Relaxed structures from a DFT study of Ta on Sc's site in Sc2O3 (Ia-3)

They can include metastable forms and reference structures, such as a clean host or a free molecule. Learned potentials proposed many of the starting structures, and made any amorphous part.

A periodic cell (O48Sc31Ta, charge +2), relaxed in r2SCAN with forces of up to 0.14 eV/Å left:
80
Lattice="0 0 -9.8336 0 9.8336 0 9.8336 0 0" pbc="T T T"
Sc 2.487 2.836 -9.798
O 8.497 8.589 -9.014
O 3.541 1.298 -8.9
O 6.319 3.628 -8.901
O 1.387 6.241 -8.893
O 9.011 1.335 -8.592
O 5.851 6.315 -8.555
O 0.936 3.543 -8.537
O 3.942 8.44 -8.547
O 1.242 9.01 -8.501
O 6.241 0.941 -8.448
O 3.629 3.986 -8.436
O 8.541 5.891 -8.445
Sc 4.928 2.469 -7.722
Sc 9.832 7.336 -7.716
Sc 2.834 0.035 -7.351
Sc 2.114 4.93 -7.365
Sc 7.023 4.929 -7.369
Sc 7.711 0 -7.337
Sc 0.035 2.487 -6.999
Sc 4.905 7.367 -7.028
O 1.298 0.935 -6.294
O 8.552 3.981 -6.318
O 3.622 5.862 -6.304
O 6.205 8.898 -6.323
O 3.984 1.398 -6.207
O 5.859 3.531 -6.213
O 0.932 6.32 -6.208
O 8.89 8.444 -6.244
O 8.44 1.291 -5.893
O 1.398 3.63 -5.85
O 6.301 6.21 -5.862
O 3.516 8.552 -5.857
Sc 4.915 -0.001 -4.92
Sc 9.832 0 -4.92
Sc 2.47 2.113 -4.907
Sc 7.365 2.809 -4.93
Sc 4.915 4.916 -4.919
Sc 9.832 4.917 -4.92
Sc 2.466 7.024 -4.907
Sc 7.363 7.719 -4.932
O 6.314 1.281 -3.983
O 3.529 3.623 -3.976
O 8.433 6.203 -3.987
O 1.39 8.543 -3.946
O 0.941 1.388 -3.594
O 8.9 3.513 -3.63
O 3.973 6.301 -3.626
O 5.848 8.434 -3.633
O 3.626 0.934 -3.516
O 6.209 3.971 -3.533
O 1.279 5.852 -3.52
O 8.534 8.897 -3.544
Sc 4.925 2.466 -2.812
Sc 9.796 7.347 -2.837
Sc 2.809 4.905 -2.469
Sc 7.717 4.902 -2.473
Sc 2.119 9.831 -2.5
Sc 6.997 9.798 -2.489
Sc 0 2.499 -2.123
Sc 4.903 7.363 -2.118
O 1.289 3.942 -1.394
O 6.202 5.847 -1.402
O 3.592 8.892 -1.391
O 8.588 0.823 -1.337
O 5.888 1.393 -1.293
O 3.979 3.517 -1.283
O 8.895 6.29 -1.301
O 0.822 8.5 -1.247
O 8.444 3.592 -0.945
O 3.512 6.206 -0.937
O 6.291 8.535 -0.94
O 1.335 1.245 -0.823
Ta 0 0 -0.002
Sc 4.915 -0.001 -0.002
Sc 7.333 2.121 -0.004
Sc -0.001 4.916 -0.002
Sc 4.915 4.916 -0.003
Sc 7.346 6.998 -0.039
Sc 2.497 7.713 -0.003

A periodic cell (O48Sc31Ta), relaxed in r2SCAN with forces of up to 0.15 eV/Å left:
80
Lattice="0 0 -9.8336 0 9.8336 0 9.8336 0 0" pbc="T T T"
Sc 4.907 4.906 -9.828
Sc 7.383 7.059 -9.831
Ta 0.174 0.175 -9.66
Sc 2.375 2.754 -9.721
O 3.631 1.306 -8.952
O 6.313 3.64 -8.89
O 1.394 6.22 -8.899
O 8.53 8.627 -8.913
O 8.836 1.394 -8.567
O 3.948 8.46 -8.553
O 0.883 3.629 -8.529
O 5.853 6.335 -8.544
O 6.219 0.934 -8.44
O 3.611 3.966 -8.421
O 8.534 5.896 -8.443
O 1.267 8.836 -8.44
Sc 4.937 2.466 -7.726
Sc 9.824 7.346 -7.706
Sc 2.753 0.115 -7.458
Sc 2.106 4.936 -7.369
Sc 7.035 4.929 -7.363
Sc 7.699 9.823 -7.347
Sc 0.113 2.377 -7.079
Sc 4.886 7.393 -7.023
O 8.557 3.989 -6.317
O 3.627 5.865 -6.3
O 6.197 8.893 -6.307
O 1.304 0.883 -6.203
O 3.966 1.413 -6.223
O 5.865 3.535 -6.206
O 0.943 6.311 -6.192
O 8.876 8.429 -6.195
O 8.459 1.28 -5.886
O 1.413 3.611 -5.867
O 6.304 6.216 -5.849
O 3.516 8.559 -5.846
Sc 4.905 0.006 -4.929
Sc 2.464 2.107 -4.897
Sc 7.393 2.809 -4.946
Sc 0.004 4.905 -4.928
Sc 4.919 4.919 -4.916
Sc 2.471 7.035 -4.906
Sc 7.371 7.717 -4.902
Sc 9.828 9.825 -4.894
O 6.334 1.289 -3.98
O 3.535 3.628 -3.968
O 8.456 6.214 -3.967
O 1.39 8.533 -3.938
O 0.934 1.395 -3.614
O 8.893 3.527 -3.636
O 3.984 6.303 -3.618
O 5.866 8.459 -3.62
O 3.641 0.944 -3.521
O 6.215 3.985 -3.53
O 1.289 5.854 -3.5
O 8.551 8.891 -3.5
Sc 4.93 2.471 -2.798
Sc 0.001 7.383 -2.775
Sc 7.06 0.004 -2.451
Sc 7.717 4.932 -2.462
Sc 2.125 9.825 -2.489
Sc 2.808 4.886 -2.44
Sc 9.821 2.487 -2.135
Sc 4.932 7.372 -2.117
O 1.28 3.948 -1.375
O 6.213 5.867 -1.376
O 3.637 8.876 -1.406
O 8.627 0.92 -1.304
O 5.895 1.391 -1.299
O 3.988 3.517 -1.276
O 8.891 6.334 -1.281
O 0.921 8.529 -1.206
O 1.394 1.266 -0.998
O 8.428 3.639 -0.958
O 3.527 6.197 -0.941
O 6.334 8.552 -0.943
Sc 7.348 2.127 -0.011
Sc 9.824 4.938 -0.005
Sc 2.488 7.699 -0.01
Sc 4.938 9.828 -0.009

A periodic cell (O48Sc31Ta, atomic moments summing to 1.5 μB), relaxed in r2SCAN with forces of up to 0.15 eV/Å left:
80
Lattice="0 0 -9.8336 0 9.8336 0 9.8336 0 0" pbc="T T T"
Sc 2.448 2.808 -9.802
Sc 4.916 4.923 -9.828
Sc 9.83 4.919 -9.831
Ta 0.062 0.096 -9.692
O 3.542 1.294 -8.899
O 6.301 3.646 -8.888
O 1.398 6.197 -8.894
O 8.481 8.58 -8.949
O 8.796 1.511 -8.571
O 0.935 3.554 -8.538
O 5.861 6.319 -8.541
O 3.988 8.441 -8.544
O 6.192 0.943 -8.443
O 3.628 3.978 -8.433
O 8.545 5.875 -8.434
O 1.323 8.834 -8.422
Sc 4.926 2.459 -7.718
Sc 0.006 7.351 -7.71
Sc 2.813 0.018 -7.377
Sc 7.745 0.018 -7.384
Sc 2.116 4.922 -7.368
Sc 7.032 4.923 -7.366
Sc 0.03 2.441 -7.039
Sc 4.926 7.386 -7.019
O 1.303 0.924 -6.279
O 8.556 3.984 -6.306
O 3.635 5.865 -6.303
O 6.218 8.906 -6.306
O 3.981 1.399 -6.2
O 5.866 3.529 -6.202
O 0.949 6.31 -6.197
O 8.902 8.434 -6.207
O 8.461 1.289 -5.861
O 1.401 3.624 -5.856
O 6.319 6.211 -5.847
O 3.534 8.553 -5.847
Sc 4.929 0.005 -4.913
Sc 2.463 2.109 -4.903
Sc 7.387 2.808 -4.924
Sc 0.007 4.918 -4.913
Sc 4.923 4.92 -4.916
Sc 2.47 7.031 -4.906
Sc 7.386 7.732 -4.917
Sc 0.009 9.829 -4.912
O 6.328 1.29 -3.972
O 3.53 3.633 -3.975
O 8.456 6.218 -3.972
O 1.403 8.543 -3.951
O 0.941 1.398 -3.617
O 8.899 3.527 -3.63
O 3.986 6.309 -3.623
O 5.871 8.451 -3.619
O 3.632 0.941 -3.518
O 6.212 3.981 -3.526
O 1.294 5.861 -3.511
O 8.555 8.9 -3.516
Sc 4.923 2.462 -2.809
Sc 0.006 7.388 -2.778
Sc 2.104 0.002 -2.457
Sc 2.81 4.908 -2.454
Sc 7.726 4.932 -2.465
Sc 7.047 9.831 -2.445
Sc 9.824 2.473 -2.112
Sc 4.922 7.381 -2.109
O 1.287 3.964 -1.389
O 6.21 5.865 -1.389
O 3.627 8.887 -1.396
O 8.572 0.942 -1.337
O 5.851 1.384 -1.303
O 3.983 3.522 -1.281
O 8.899 6.313 -1.283
O 0.93 8.478 -1.234
O 8.429 3.647 -0.958
O 1.397 1.286 -0.936
O 3.53 6.199 -0.942
O 6.313 8.547 -0.934
Sc 4.917 0 0
Sc 7.33 2.144 -0.023
Sc 7.38 7.036 -0.003
Sc 2.476 7.711 0

A periodic cell (O48Sc31Ta, charge +1, atomic moments summing to 0.8 μB), relaxed in r2SCAN with forces of up to 0.12 eV/Å left:
80
Lattice="0 0 -9.8336 0 9.8336 0 9.8336 0 0" pbc="T T T"
Ta 0.002 0.002 -9.831
Sc 4.923 0.007 -9.829
Sc 7.352 2.138 -9.825
Sc 2.466 2.81 -9.816
Sc 0.004 4.923 -9.826
Sc 4.923 4.922 -9.828
Sc 2.494 7.711 -9.829
O 3.531 1.292 -8.895
O 6.315 3.64 -8.884
O 1.4 6.215 -8.882
O 8.481 8.585 -8.9
O 8.914 1.36 -8.576
O 0.938 3.53 -8.543
O 5.86 6.324 -8.543
O 3.962 8.447 -8.538
O 1.259 8.914 -8.473
O 6.214 0.951 -8.435
O 3.627 3.978 -8.44
O 8.551 5.885 -8.432
Sc 4.922 2.469 -7.714
Sc 0.008 7.352 -7.697
Sc 2.81 0.019 -7.366
Sc 2.118 4.922 -7.365
Sc 7.031 4.934 -7.364
Sc 7.711 0.005 -7.34
Sc 0.017 2.468 -7.024
Sc 4.912 7.377 -7.017
O 1.29 0.939 -6.303
O 8.554 3.986 -6.311
O 3.63 5.862 -6.301
O 6.206 8.898 -6.304
O 3.977 1.394 -6.206
O 5.862 3.534 -6.202
O 0.948 6.316 -6.193
O 8.896 8.447 -6.201
O 8.447 1.294 -5.872
O 1.394 3.627 -5.856
O 6.312 6.214 -5.849
O 3.521 8.556 -5.849
Sc 0.007 0.005 -4.909
Sc 4.922 0.006 -4.911
Sc 2.468 2.12 -4.911
Sc 7.377 2.815 -4.922
Sc 0.005 4.923 -4.912
Sc 4.923 4.923 -4.912
Sc 2.469 7.031 -4.9
Sc 7.378 7.726 -4.91
O 6.324 1.291 -3.973
O 3.534 3.632 -3.971
O 8.45 6.218 -3.966
O 1.401 8.551 -3.948
O 0.95 1.401 -3.619
O 8.898 3.53 -3.628
O 3.984 6.311 -3.619
O 5.867 8.451 -3.617
O 3.641 0.95 -3.518
O 6.215 3.984 -3.522
O 1.291 5.86 -3.511
O 8.553 8.909 -3.519
Sc 4.935 2.469 -2.802
Sc 9.826 7.378 -2.802
Sc 2.136 0.01 -2.482
Sc 2.814 4.911 -2.457
Sc 7.727 4.924 -2.456
Sc 7.032 9.827 -2.455
Sc 0.004 2.495 -2.123
Sc 4.924 7.378 -2.108
O 8.584 0.936 -1.352
O 1.294 3.962 -1.387
O 6.217 5.868 -1.383
O 3.632 8.896 -1.388
O 5.885 1.401 -1.281
O 3.985 3.522 -1.279
O 8.909 6.316 -1.281
O 0.935 8.481 -1.249
O 1.359 1.257 -0.918
O 8.445 3.633 -0.939
O 3.53 6.206 -0.936
O 6.315 8.553 -0.925
Sc 7.379 7.032 -0.007

A periodic cell (O48Sc31Ta, charge +2), relaxed in r2SCAN with forces of up to 0.13 eV/Å left:
80
Lattice="0 0 -9.8336 0 9.8336 0 9.8336 0 0" pbc="T T T"
O 6.311 3.637 -8.894
O 1.387 6.239 -8.885
O 8.474 8.549 -8.896
O 3.439 1.222 -8.804
O 0.929 3.542 -8.551
O 8.891 1.396 -8.549
O 5.838 6.328 -8.548
O 3.944 8.498 -8.499
O 6.187 0.945 -8.446
O 3.625 3.954 -8.444
O 8.536 5.862 -8.433
O 1.355 8.97 -8.381
Sc 4.948 2.498 -7.73
Sc 9.811 7.349 -7.714
Sc 2.108 4.918 -7.376
Sc 7.026 4.918 -7.377
Ta 2.826 9.831 -7.382
Sc 7.725 9.832 -7.378
Sc 9.812 2.484 -7.04
Sc 4.949 7.336 -7.026
O 1.359 0.863 -6.377
O 3.941 1.331 -6.259
O 8.537 3.973 -6.322
O 3.625 5.882 -6.31
O 6.186 8.888 -6.31
O 5.837 3.505 -6.207
O 0.93 6.294 -6.202
O 8.89 8.436 -6.206
O 3.437 8.61 -5.954
O 8.474 1.285 -5.86
O 1.386 3.595 -5.868
O 6.309 6.197 -5.859
Sc 4.965 0.003 -4.879
Sc 2.457 2.123 -4.888
Sc 7.384 2.807 -4.919
Sc 4.914 4.918 -4.912
Sc 9.825 4.905 -4.915
Sc 2.425 6.999 -4.899
Sc 7.381 7.714 -4.918
Sc 9.812 9.808 -4.896
O 6.313 1.281 -3.989
O 3.519 3.623 -3.985
O 8.444 6.204 -3.979
O 1.404 8.54 -3.976
O 0.946 1.393 -3.655
O 8.892 3.518 -3.633
O 3.972 6.316 -3.634
O 5.852 8.443 -3.63
O 3.638 0.934 -3.542
O 6.201 3.972 -3.531
O 1.289 5.846 -3.53
O 8.551 8.894 -3.524
Sc 4.916 2.469 -2.808
Sc -0.001 7.363 -2.801
Sc 2.118 0.001 -2.461
Sc 7.036 0.001 -2.459
Sc 2.813 4.916 -2.461
Sc 7.718 4.916 -2.462
Sc -0.001 2.47 -2.12
Sc 4.917 7.366 -2.113
O 8.55 0.942 -1.397
O 1.29 3.986 -1.39
O 6.201 5.859 -1.391
O 3.639 8.902 -1.38
O 5.851 1.394 -1.291
O 3.971 3.517 -1.286
O 8.89 6.314 -1.289
O 0.945 8.442 -1.267
O 1.404 1.295 -0.943
O 8.444 3.631 -0.943
O 3.519 6.211 -0.937
O 6.314 8.553 -0.931
Sc 9.812 0.027 -0.027
Sc 7.381 2.121 -0.003
Sc 2.425 2.836 -0.019
Sc 4.914 4.916 -0.009
Sc 9.825 4.929 -0.006
Sc 7.383 7.027 -0.004
Sc 2.458 7.711 -0.036
Sc 4.964 9.832 -0.042

A periodic cell (O48Sc31Ta), relaxed in r2SCAN with forces of up to 0.26 eV/Å left:
80
Lattice="0 0 -9.8336 0 9.8336 0 9.8336 0 0" pbc="T T T"
Sc 4.895 0.016 -9.822
Sc 4.904 4.908 -9.831
Sc 9.82 4.942 -9.818
Sc 7.407 7.024 -9.8
O 3.44 1.228 -8.857
O 6.281 3.611 -8.887
O 1.41 6.244 -8.887
O 8.489 8.551 -8.891
O 8.877 1.401 -8.566
O 0.925 3.531 -8.557
O 1.345 9.055 -8.582
O 5.841 6.313 -8.538
O 6.183 0.928 -8.435
O 3.614 3.945 -8.445
O 8.537 5.838 -8.436
O 3.896 8.451 -8.426
Sc 4.877 2.425 -7.723
Sc 0.167 7.494 -7.656
Sc 2.089 4.894 -7.385
Sc 7.038 4.895 -7.387
Sc 7.725 9.822 -7.384
Ta 2.715 9.587 -7.198
Sc 9.809 2.467 -7.048
Sc 4.975 7.317 -6.991
O 1.339 0.954 -6.398
O 8.523 3.94 -6.311
O 3.612 5.859 -6.331
O 6.226 8.88 -6.301
O 3.911 1.253 -6.232
O 5.813 3.465 -6.198
O 0.853 6.175 -6.221
O 8.855 8.419 -6.205
O 8.472 1.264 -5.875
O 1.386 3.585 -5.86
O 6.318 6.17 -5.85
O 3.65 8.55 -5.775
Sc 2.349 7.071 -5.059
Sc 0.072 9.739 -4.987
Sc 5.003 0.013 -4.87
Sc 2.464 2.118 -4.896
Sc 7.376 2.78 -4.926
Sc 4.896 4.918 -4.907
Sc 9.822 4.874 -4.905
Sc 7.396 7.703 -4.907
O 3.518 3.619 -3.978
O 8.434 6.181 -3.967
O 6.344 1.282 -3.942
O 1.418 8.538 -3.929
O 0.961 1.387 -3.677
O 8.865 3.497 -3.628
O 1.283 5.853 -3.559
O 3.991 6.303 -3.634
O 5.882 8.435 -3.612
O 3.657 0.942 -3.519
O 6.195 3.969 -3.525
O 8.565 8.875 -3.534
Sc 4.922 2.466 -2.788
Sc 0.004 7.356 -2.809
Sc 2.119 0.004 -2.47
Sc 2.797 4.939 -2.483
Sc 7.711 4.909 -2.45
Sc 7.047 9.806 -2.437
Sc 0.004 2.47 -2.135
Sc 4.92 7.357 -2.114
O 8.531 0.966 -1.42
O 1.283 3.99 -1.402
O 6.203 5.849 -1.374
O 3.633 8.892 -1.373
O 5.833 1.378 -1.268
O 3.968 3.524 -1.287
O 8.89 6.314 -1.287
O 0.931 8.433 -1.297
O 1.379 1.3 -0.992
O 8.437 3.631 -0.936
O 3.523 6.208 -0.941
O 6.303 8.544 -0.903
Sc 9.8 0.021 -0.059
Sc 2.443 7.725 -0.053
Sc 7.366 2.119 -0.001
Sc 2.436 2.786 -0.006

A periodic cell (O48Sc31Ta, atomic moments summing to 1.5 μB), relaxed in r2SCAN with forces of up to 0.16 eV/Å left:
80
Lattice="0 0 -9.8336 0 9.8336 0 9.8336 0 0" pbc="T T T"
Sc 2.413 2.795 -9.775
O 3.588 1.261 -8.965
O 6.315 3.638 -8.898
O 1.397 6.229 -8.887
O 8.459 8.547 -8.892
O 8.887 1.393 -8.551
O 3.951 8.461 -8.557
O 0.896 3.592 -8.543
O 5.842 6.329 -8.547
O 6.227 0.935 -8.448
O 3.627 3.961 -8.425
O 8.541 5.875 -8.435
O 1.321 8.924 -8.398
Sc 4.955 2.467 -7.739
Sc 9.83 7.371 -7.715
Ta 2.793 0.115 -7.467
Sc 2.104 4.925 -7.373
Sc 7.038 4.92 -7.372
Sc 7.735 9.83 -7.369
Sc 0.078 2.397 -7.045
Sc 4.903 7.395 -7.04
O 8.555 3.96 -6.324
O 3.623 5.89 -6.313
O 6.189 8.894 -6.312
O 1.304 0.827 -6.21
O 3.945 1.424 -6.244
O 5.856 3.525 -6.213
O 0.931 6.298 -6.199
O 8.877 8.418 -6.187
O 8.46 1.275 -5.855
O 1.406 3.602 -5.861
O 6.298 6.206 -5.866
O 3.402 8.632 -5.934
Sc 4.909 0.009 -4.937
Sc 2.446 2.1 -4.887
Sc 7.387 2.802 -4.936
Sc 4.908 4.918 -4.926
Sc 9.827 4.897 -4.926
Sc 2.44 7.039 -4.918
Sc 7.364 7.71 -4.916
Sc 9.812 9.814 -4.877
O 6.302 1.283 -4.001
O 3.523 3.626 -3.974
O 8.438 6.192 -3.984
O 1.389 8.533 -3.943
O 0.932 1.391 -3.607
O 8.89 3.514 -3.632
O 3.972 6.31 -3.637
O 5.832 8.453 -3.646
O 3.633 0.939 -3.533
O 6.202 3.976 -3.538
O 1.288 5.847 -3.529
O 8.531 8.867 -3.504
Sc 4.917 2.463 -2.805
Sc 9.832 7.361 -2.799
Sc 7.027 0.004 -2.474
Sc 2.802 4.904 -2.454
Sc 7.718 4.912 -2.463
Sc 2.114 -0.001 -2.447
Sc 0.003 2.467 -2.104
Sc 4.918 7.367 -2.123
O 8.55 0.941 -1.393
O 1.287 3.977 -1.382
O 6.199 5.848 -1.393
O 3.647 8.887 -1.404
O 5.87 1.388 -1.297
O 3.975 3.518 -1.279
O 8.883 6.313 -1.29
O 0.941 8.442 -1.272
O 6.335 8.535 -0.964
O 1.393 1.286 -0.942
O 8.439 3.636 -0.943
O 3.518 6.203 -0.946
Sc 9.831 0.023 0.001
Sc 7.389 2.117 -0.001
Sc 4.907 4.912 -0.003
Sc 9.831 4.933 -0.001
Sc 7.379 7.024 0
Sc 2.461 7.721 -0.018
Sc 4.976 9.809 -0.02

A periodic cell (O48Sc31Ta, charge -2), relaxed in r2SCAN with forces of up to 0.12 eV/Å left:
80
Lattice="0 0 -9.8336 0 9.8336 0 9.8336 0 0" pbc="T T T"
Sc 4.904 0.045 -9.819
Sc 4.908 4.913 -9.832
Sc 9.798 4.932 -9.819
Sc 7.396 7.025 -9.79
Sc 2.49 7.728 -9.781
O 3.569 1.37 -9.017
O 1.347 6.213 -8.967
O 6.281 3.615 -8.89
O 8.497 8.543 -8.896
O 8.886 1.399 -8.574
O 0.919 3.532 -8.557
O 1.335 9.096 -8.554
O 5.815 6.308 -8.535
O 4.035 8.568 -8.467
O 6.215 0.948 -8.433
O 3.607 3.997 -8.45
O 8.498 5.809 -8.448
Sc 4.857 2.406 -7.739
Sc 0.203 7.488 -7.631
Sc 2.078 4.934 -7.395
Sc 7.007 4.904 -7.372
Sc 7.723 9.808 -7.382
Ta 2.606 9.439 -7.12
Sc 9.817 2.457 -7.042
Sc 4.857 7.331 -7.004
O 1.317 1.007 -6.386
O 3.918 1.228 -6.252
O 8.509 3.939 -6.309
O 3.602 5.757 -6.265
O 6.216 8.877 -6.318
O 5.81 3.461 -6.191
O 0.781 6.141 -6.234
O 8.825 8.394 -6.211
O 8.455 1.256 -5.889
O 1.385 3.599 -5.852
O 6.294 6.177 -5.847
O 3.678 8.515 -5.633
Sc 2.305 7.096 -5.127
Sc 0.143 9.7 -5.043
Sc 5 0.023 -4.909
Sc 2.473 2.11 -4.923
Sc 7.373 2.769 -4.937
Sc 4.892 4.927 -4.891
Sc 9.818 4.861 -4.895
Sc 7.38 7.701 -4.915
O 3.513 3.617 -3.971
O 8.421 6.17 -3.96
O 6.353 1.285 -3.944
O 1.418 8.515 -3.866
O 0.981 1.378 -3.673
O 8.862 3.478 -3.631
O 1.271 5.844 -3.563
O 4.008 6.291 -3.594
O 5.891 8.441 -3.61
O 3.666 0.953 -3.515
O 6.204 3.958 -3.516
O 8.568 8.855 -3.526
Sc 4.926 2.464 -2.791
Sc 0.009 7.363 -2.791
Sc 7.707 4.906 -2.453
Sc 2.801 4.959 -2.489
Sc 2.131 9.824 -2.455
Sc 7.06 9.805 -2.458
Sc 0.017 2.455 -2.147
Sc 4.918 7.375 -2.109
O 8.549 0.959 -1.424
O 1.271 3.994 -1.425
O 6.205 5.852 -1.375
O 3.643 8.893 -1.368
O 5.882 1.408 -1.291
O 3.975 3.554 -1.308
O 8.871 6.311 -1.284
O 0.949 8.424 -1.261
O 1.382 1.304 -0.985
O 8.429 3.62 -0.955
O 3.529 6.221 -0.912
O 6.332 8.549 -0.921
Sc 9.805 0.014 -0.064
Sc 7.37 2.121 -0.001
Sc 2.449 2.821 -0.017

A periodic cell (O48Sc31Ta, charge -2, atomic moments summing to 1.5 μB), relaxed in r2SCAN with forces of up to 0.42 eV/Å left:
80
Lattice="0 0 -9.8336 0 9.8336 0 9.8336 0 0" pbc="T T T"
Sc 4.887 0.018 -9.797
Sc 4.902 4.926 -9.827
Sc 9.82 4.953 -9.825
Sc 7.402 7.032 -9.797
Sc 2.463 7.755 -9.833
O 3.523 1.313 -8.951
O 6.281 3.624 -8.896
O 1.399 6.244 -8.906
O 8.484 8.557 -8.898
O 8.859 1.432 -8.59
O 0.923 3.551 -8.572
O 1.318 9.06 -8.564
O 5.846 6.318 -8.54
O 3.956 8.462 -8.466
O 6.199 0.942 -8.441
O 3.611 3.983 -8.449
O 8.528 5.829 -8.445
Sc 4.863 2.41 -7.737
Sc 0.177 7.508 -7.639
Sc 7.733 0.007 -7.384
Sc 2.08 4.91 -7.382
Sc 7.014 4.915 -7.379
Sc 9.787 2.5 -7.06
Ta 2.617 9.511 -7.069
Sc 4.935 7.37 -6.992
O 1.26 1.083 -6.486
O 8.5 3.983 -6.293
O 3.609 5.837 -6.329
O 6.238 8.905 -6.312
O 3.946 1.278 -6.235
O 5.814 3.487 -6.203
O 0.821 6.173 -6.224
O 8.838 8.422 -6.215
O 8.443 1.282 -5.893
O 1.387 3.63 -5.857
O 6.309 6.193 -5.846
O 3.733 8.472 -5.631
Sc 2.342 7.096 -5.078
Sc 0.18 9.724 -5.069
Sc 2.459 2.084 -4.953
Sc 4.989 0.029 -4.896
Sc 7.372 2.788 -4.935
Sc 4.885 4.928 -4.915
Sc 9.826 4.884 -4.9
Sc 7.395 7.727 -4.908
O 3.513 3.62 -3.986
O 8.426 6.19 -3.962
O 6.354 1.297 -3.936
O 1.42 8.513 -3.873
O 0.962 1.381 -3.681
O 8.864 3.499 -3.629
O 4.001 6.294 -3.617
O 5.897 8.445 -3.603
O 3.669 0.953 -3.501
O 6.198 3.982 -3.528
O 1.275 5.852 -3.55
O 8.574 8.88 -3.539
Sc 4.919 2.468 -2.798
Sc 0.003 7.38 -2.804
Sc 2.124 0.009 -2.473
Sc 2.803 4.945 -2.494
Sc 7.711 4.918 -2.457
Sc 7.056 9.815 -2.452
Sc 0.014 2.463 -2.148
Sc 4.917 7.376 -2.114
O 8.542 0.974 -1.425
O 1.28 3.996 -1.417
O 6.204 5.856 -1.379
O 3.636 8.897 -1.377
O 5.85 1.389 -1.282
O 3.978 3.547 -1.298
O 8.883 6.321 -1.286
O 0.933 8.442 -1.279
O 1.385 1.312 -0.99
O 8.436 3.639 -0.95
O 3.52 6.222 -0.935
O 6.317 8.546 -0.915
Sc 9.811 0.03 -0.044
Sc 7.357 2.129 -0.016
Sc 2.453 2.805 -0.009

A periodic cell (O48Sc31Ta, charge -4), relaxed in r2SCAN with forces of up to 0.23 eV/Å left:
80
Lattice="0 0 -9.8336 0 9.8336 0 9.8336 0 0" pbc="T T T"
Sc 4.9 0.045 -9.818
Sc 4.9 4.931 -9.829
Sc 9.794 4.953 -9.825
Sc 7.395 7.033 -9.779
Sc 2.501 7.776 -9.712
O 3.578 1.393 -9.029
O 1.328 6.232 -8.977
O 6.282 3.633 -8.898
O 8.495 8.553 -8.896
O 8.853 1.442 -8.604
O 0.916 3.562 -8.585
O 1.332 9.128 -8.552
O 3.602 4.016 -8.456
O 8.481 5.796 -8.462
O 5.815 6.317 -8.539
O 4.073 8.6 -8.463
O 6.22 0.968 -8.445
Sc 4.859 2.411 -7.754
Sc 0.246 7.551 -7.607
Sc 7.733 0.004 -7.379
Sc 6.987 4.929 -7.364
Sc 2.069 4.959 -7.396
Sc 9.787 2.509 -7.071
Sc 4.839 7.377 -6.996
Ta 2.604 9.492 -7.019
O 1.254 1.106 -6.586
O 3.977 1.257 -6.265
O 8.481 3.989 -6.287
O 3.607 5.734 -6.262
O 6.23 8.911 -6.313
O 5.811 3.475 -6.198
O 0.773 6.162 -6.226
O 8.83 8.421 -6.215
O 8.441 1.285 -5.908
O 1.384 3.636 -5.874
O 6.295 6.195 -5.831
O 3.754 8.421 -5.553
Sc 2.317 7.09 -5.104
Sc 0.269 9.704 -5.1
Sc 2.448 2.023 -4.995
Sc 4.97 0.016 -4.898
Sc 7.373 2.775 -4.942
Sc 4.879 4.921 -4.895
Sc 9.829 4.867 -4.9
Sc 7.392 7.731 -4.921
O 3.501 3.604 -3.973
O 8.42 6.18 -3.96
O 6.358 1.285 -3.944
O 1.416 8.452 -3.821
O 0.956 1.374 -3.68
O 8.86 3.486 -3.635
O 4.012 6.278 -3.581
O 5.906 8.439 -3.593
O 3.687 0.944 -3.474
O 6.205 3.964 -3.52
O 1.263 5.821 -3.546
O 8.575 8.864 -3.527
Sc 4.91 2.465 -2.806
Sc 0.002 7.378 -2.785
Sc 2.802 4.946 -2.493
Sc 7.705 4.916 -2.464
Sc 2.129 9.819 -2.483
Sc 7.07 9.811 -2.465
Sc 0.022 2.447 -2.159
Sc 4.906 7.385 -2.103
O 8.553 0.97 -1.431
O 1.268 3.995 -1.431
O 6.201 5.859 -1.379
O 3.644 8.898 -1.368
O 5.884 1.418 -1.301
O 3.978 3.558 -1.304
O 8.856 6.318 -1.283
O 0.94 8.43 -1.253
O 1.398 1.314 -0.998
O 8.423 3.636 -0.974
O 3.525 6.231 -0.9
O 6.331 8.553 -0.917
Sc 9.83 0.022 -0.045
Sc 7.364 2.135 -0.02
Sc 2.444 2.831 -0.017
